Computed values

Formula  Space group  experiment  Theory  Result
Cu3MgV4O14  P1  -  r²SCAN+U  average atomic basin volume of copper from Bader analysis 10.9 Å^3; average atomic basin volume of magnesium from Bader analysis 5.0 Å^3; average atomic basin volume of vanadium from Bader analysis 7.5 Å^3; average atomic basin volume of oxygen from Bader analysis 16.1 Å^3
Sc4MgHf2  R-3m  -  r2SCAN meta-GGA  volume 23.8 Å³ per atom
C16H4N4Cl4  P-1  -  r²SCAN+rVV10  VB1–VB2 splitting 0.25 eV
LaBi2O4Br  P4/mmm  -  r2SCAN meta-GGA  volume 18.6 Å³ per atom
Zr2InB2  Cmmm  -  r2SCAN meta-GGA  number of 2p electrons per boron atom in filled states 2.5; occupied B 2p band center relative to the Fermi level -4.13 eV
C10H8N4S  P3_221  -  r²SCAN + spin-orbit coupling  electronic band gap at the r2SCAN+SOC level 4.03 eV
Pr2Ni7P4  Pmn2_1  volume 13.99 Å³/atom (diffraction)  r2SCAN meta-GGA  volume 14.1 Å³ per atom
RbBa2Mg2F9  R3m  -  r²SCAN + spin-orbit coupling  magnitude of the valence-band spin splitting 2 meV; SOC-induced conduction-band spin splitting 0.00 meV